DFT results

Ge3Si3N8 [Pm], O substituting for N (site 4 of 8), 12.5% O / PBEsol / unit-cell edge length a: 7.892 Å / cell length b: 2.981 Å / c-axis lattice parameter: 8.234 Å / mean dopant–neighbour distance over the 3 closest atoms: 1.946 Å / volume change per atom: 4.551 %
ScS [R-3m, #166], titanium at the scandium position (Ti_{Sc}), under +3% of biaxial strain in the (111) plane, 25% Ti / AM05 / electronic DOS in a window of about ±0.4 eV centered on the Fermi energy: 0.736 states/eV per atom / spin polarization around the Fermi energy: 16.83 % / net spin magnetization integrated over the cell: 1.071 Bohr magnetons / largest local spin magnetic moment μ_spin: 0.811 Bohr magnetons
InGaSe₂ [Cm, #8] / PBE+D3(BJ) / V/N: 26.7 Å^3/atom
(110)-oriented zinc-blende GaSb surface [F-43m, #216], 8.6 Å film / HSE06 / E_vac − E_CBM: 3.71 eV [measured: electron affinity 4.06 eV (single crystal, (110) face, photoelectric threshold minus gap)]
4H-Ag / RPBE / V/N: 18.7 Å^3/atom [measured: volume 18.04 Å³/atom (diffraction)]
CaAg [R-3m, #166] / LDA / incompressibility: 52 GPa
rutile NiF2 [P42/mnm], (001) surface, 4.6 Å film / WC (remark: doubtful) / surface energy: 1.02 J/m^2
WMoSi₄, slab cut parallel to the (010) plane, about 8 Å thick ({001} on the underlying tetragonal axes), with As for the outermost Si / PBE (remark: doubtful) / electron work function: 4.78 eV